First-principles data

InLiSe2 in R-3m, no. 166
functional: PET-OMAD-S (machine-learned potential)
atomic volume: 21.1 Å3/atom

ordered GeS0.5Te0.5 in R3m, no. 160
functional: rev-vdW-DF2
atomic volume: 23.8 Å3/atom

CuPt-ordered In0.5Al0.5P
functional: LDA
atomic volume: 22.2 Å3/atom

Al2GaP2As in P3m1, no. 156, biaxially strained by +2% in the (0001) plane
functional: PBEsol+D3(BJ)
atomic volume: 21.4 Å3/atom

beta-Sn in I41/amd, no. 141
functional: LDA
atomic volume: 26.7 Å3/atom
observed: volume 27.05 Å³/atom (diffraction)

α-MgH2 in P42/mnm, no. 136, uniaxial [110] strain of -0.5%
functional: PET-OMAD-S (machine-learned potential)
atomic volume: 10.0 Å3/atom
observed: unstrained MgH2 (P42/mnm): volume 10.27 Å³/atom (diffraction)

L12 TiZn3 in Pm-3m
functional: PET-OMAD-S (machine-learned potential)
atomic volume: 14.3 Å3/atom
observed: volume 15.20 Å³/atom (diffraction)

Bi2SrO6 in P-31m, no. 162
functional: PET-OMat-S (machine-learned potential)
atomic volume: 16.8 Å3/atom
observed: volume 15.77 Å³/atom (diffraction)

ZnO in F-43m, no. 216, biaxially strained by +4.5% in the (111) plane
functional: Tersoff (force field)
atomic volume: 12.2 Å3/atom
observed: unstrained ZnO (P63mc): volume 11.80 Å³/atom (diffraction)

Pd2CaSi2 in I4/mmm, no. 139
functional: MACE-MPA-0 (machine-learned potential)
atomic volume: 17.7 Å3/atom

2H-Si0.5Ge0.5, biaxially strained by -2.4% in the (0001) plane
functional: GFN1-xTB (tight binding)
atomic volume: 22.4 Å3/atom

wurtzite ZnS in P63mc, at 4 GPa
functional: Stillinger-Weber (force field)
atomic volume: 19.0 Å3/atom
observed: ZnS (P63mc) at ambient pressure: volume 19.81 Å³/atom (diffraction)

B2 RuAl in Pm-3m
functional: LDA
atomic volume: 13.0 Å3/atom
observed: volume 13.39 Å³/atom (diffraction)

fluorite-type CoSi2, uniaxial [110] strain of +2%
functional: r2SCAN
atomic volume: 12.6 Å3/atom
observed: unstrained CoSi2 (Fm-3m): volume 12.87 Å³/atom (diffraction)

ZrSiSe in P4/nmm
functional: PBEsol
remark: doubtful
atomic volume: 18.0 Å3/atom
observed: volume 18.30 Å³/atom (diffraction)

rock-salt LiH
functional: LDA
atomic volume: 7.5 Å3/atom
observed: volume 8.16 Å³/atom (diffraction)